Simulation summary

Ni3Mg2Si in R-3m | HSE06 | density of states within about 0.2 eV of the Fermi level 0.243 states/eV per atom
PbAlNb6 in Pm-3 | PBEsol (remark: without LO-TO splitting) | highest zone-center phonon frequency 274 cm⁻¹
MoWS3Se, two-dimensional crystal, uniaxially strained in-plane by +2%, normal to a shortest lattice vector, remaining dimensions unchanged | GFN1-xTB (tight binding) | mean electron effective mass 0.48 electron masses
C6H5I2N in P212121, biaxially strained by +1% in the (010) plane | r²SCAN+D3(BJ)-ATM | volume 14.7 Å³ per atom [experiment: unstrained C6H5I2N (P212121): volume 14.58 Å³/atom (200 K, diffraction)]